{"compound": "(10-17) K2InHf2O2N3 surface", "space_group": "R-3m, #166", "method": "r²SCAN", "remark": "may be polar", "surface energy γ [J m⁻²]": 1.19}
{"compound": "FeZr2(PO4)3", "space_group": "R-3c, #167", "method": "r²SCAN+U", "E_form [eV atom⁻¹]": -2.82}
{"compound": "ThPo7O16", "space_group": "Fm-3m, #225", "method": "HSE06", "calculated E_g [eV]": 2.43}
{"compound": "ScTi2VB8", "space_group": "Fmmm, #69", "method": "phonons alone in PBEsol, at 300 K", "electron mean free path at room temperature [nm]": 28.0}
{"compound": "Nb6PtGe", "space_group": "Pm-3, #200", "method": "r²SCAN", "E_form [eV atom⁻¹]": -0.37}
{"compound": "(131) BaPd3Sb4 surface", "space_group": "Cmcm, #63", "method": "r²SCAN", "work function [eV]": 4.16}
{"compound": "RbPrSe4", "space_group": "C2, #5", "method": "HSE06", "remark": "4f levels left out", "calculated minimum direct energy gap [eV]": 1.72}
{"compound": "Ti3WN4", "space_group": "Pm-3m", "method": "r²SCAN", "shear elastic modulus [GPa]": 172, "Young's modulus [GPa]": 438}
{"compound": "RaSr2PbTe4", "space_group": "Pmmm, #47", "system": "temperature: 600, bands: hse06, doping: 21", "method": "Boltzmann transport at a constant relaxation time (r²SCAN's bands fitted to HSE06's, with spin-orbit coupling)", "n-type Seebeck coefficient S (CRTA, n = 10²¹ cm⁻³, T = 600 K) [uV/K]": -33, "electron transport effective mass at 600 K and a carrier density of 10²¹ cm⁻³ [m_0]": 0.37, "n-type Fermi surface complexity factor N_v*K* (10²¹ cm⁻³, 600 K)": 1.8, "n-type PF_max (600 K, τ = 10 fs) [μW/(cm K²)]": 44.7, "n-type PF_max (best axis, 600 K, τ = 10 fs) [μW/(cm K²)]": 128.1, "best-to-worst-axis S²σ ratio at 600 K, at the electron concentration that maximises the best-axis S²σ": 80.6}
{"compound": "Cu2CdO4", "space_group": "I41/amd", "method": "r²SCAN+U", "net spin moment [μ_B/atom]": 0.00}
{"compound": "W3Si2O13", "space_group": "R-3", "method": "r²SCAN", "shear elastic modulus [GPa]": 44, "Young's modulus [GPa]": 100}
{"compound": "Ni3PtZn4", "space_group": "I4/mmm, #139", "method": "phonons alone in r²SCAN, at 300 K", "mean free path of conduction electrons at room temperature with the r2SCAN meta-GGA [nm]": 27.2}
{"compound": "La4BiO4I", "space_group": "C2/m, #12", "system": "temperature: 300", "method": "r²SCAN", "lattice thermal conductivity along the most conductive direction at room temperature (BTE, r2SCAN) [W m⁻¹ K⁻¹]": 4.19, "isotopically pure average lattice thermal conductivity at room temperature (r2SCAN, BTE) [W m⁻¹ K⁻¹]": 2.97, "four-phonon scattering fraction for heat-carrying modes at room temperature from the Boltzmann transport equation with r2SCAN [%]": 15.0, "phonon mean free path at 50% cumulative lattice thermal conductivity at room temperature (BTE, r2SCAN) [nm]": 10.7, "a-axis lattice thermal conductivity at room temperature (r2SCAN, phonon BTE) [W m⁻¹ K⁻¹]": 1.80, "phonon thermal conductivity along b at room temperature from r²SCAN Boltzmann transport calculations [W m⁻¹ K⁻¹]": 4.19}
{"compound": "Ba3Nb5O14N", "space_group": "P2, #3", "method": "r²SCANh", "calculated minimum direct energy gap [eV]": 2.27, "calculated fundamental gap including spin–orbit effects [eV]": 2.25, "mass density [g/cm^3]": 5.72, "E_hull (compound itself excluded from the hull) [meV/atom]": 34}
{"compound": "Zn2SiF6", "space_group": "Pa-3, #205", "method": "HSE06", "net spin moment [μ_B/atom]": 0.00}
{"compound": "Co7ZnB4", "space_group": "Amm2, #38", "method": "r²SCAN", "mean atomic volume [Å^3/atom]": 8.8}
{"compound": "CsZnScS3", "space_group": "Pnma, #62", "method": "r²SCAN+rVV10", "remark": "with a line 92% as strong at 233 cm⁻¹", "frequency of the most intense IR-active mode [1/cm]": 201}
{"compound": "Mo2SiSe2S4", "space_group": "C2/m, #12", "method": "G0W0 with spin-orbit coupling", "calculated E_g [eV]": 1.06}
{"compound": "Hf2CN", "space_group": "P4/mmm, #123", "method": "r²SCAN", "mass density [g/cm^3]": 13.22, "E_hull (compound itself excluded from the hull) [meV/atom]": 12, "cohesive energy (E_coh) [eV atom⁻¹]": 7.84, "D(E_F) [per eV per atom]": 0.21}
{"compound": "K2PdPoSe", "space_group": "Imm2, #44", "method": "vdW-DF-cx", "calculated minimum direct energy gap [eV]": 1.01}
{"compound": "alpha-RuP4", "space_group": "P21/c", "method": "G0W0 from r²SCAN", "hole complexity factor (G0W0)": 5.5, "G0W0 hole effective mass along the lightest direction [m_0]": 0.51, "G₀W₀ quasiparticle hole mass in the direction of largest mass [m_0]": 1.08, "assured G₀W₀ valence-band complexity factor": 2.1, "assured DOS mass m_d* for holes from G₀W₀ [m_0]": 1.24}
{"compound": "CrNbO4", "space_group": "P-421m, #113", "method": "r²SCAN+U", "shear elastic modulus [GPa]": 108, "Young's modulus [GPa]": 279, "measured": "CrNbO4 (alloy, P42/mnm): shear modulus 100 GPa, Young's modulus 253 GPa"}
{"compound": "ReRu2Al3Ge2", "space_group": "P-4n2, #118", "method": "Meep, on r²SCAN", "dense-line contrast of the mask [%]": 93.5, "best focus (BF) difference between two pitches on the photomask [nm]": 5.3}
{"compound": "(100) PdCu3Zn4 surface", "space_group": "I4/mmm, #139", "method": "r²SCAN", "surface energy γ [J m⁻²]": 1.44}